DFT results

| Compound | Space group | System | Theory | Remark | Result | experimental value |
|---|---|---|---|---|---|---|
| monoclinic V2ZnSe4 | C2/m, monoclinic | - | DFT (r2SCAN) | - | atomic volume 18.6 Å3/atom | - |
| Pt5ZnP | P4/mmm | at 5 GPa | PET-OMAD-S (machine-learned potential) | - | atomic volume 14.5 Å3/atom | - |
| 2H-BaNiO3 | P63/mmc | -2% biaxial strain in the (11-20) plane | hybrid DFT (HSE06) | - | atomic volume 12.8 Å3/atom | unstrained BaNiO3 (P63/mmc): volume 13.20 Å³/atom (diffraction) |
| monoclinic ZnPb5Se6 | C2/m, monoclinic | - | DFT (r2SCAN) | - | hole effective mass (harmonic mean over directions) 0.317 m_e | - |
| tetragonal Pd3Y2Zn | P4/mmm, tetragonal | - | SG4 | - | atomic volume 18.4 Å3/atom | - |
| hexagonal Bi2Hf6As | P-62m, hexagonal | - | DFT (r2SCAN) | - | atomic volume 21.7 Å3/atom | - |
| tetragonal AlPt3 | I4/mcm, tetragonal | - | hybrid DFT (HSE06) | - | D(E) averaged from about 0.4 eV below to about 0.4 eV above E_F 0.389 states/eV per atom | - |
| Pb2Hf7O16 | R-3 | +3.6% shear strain between [1-100] and [0001] | DFT (r2SCAN) | doubtful | hole effective mass (harmonic mean over directions) 1.065 m_e | - |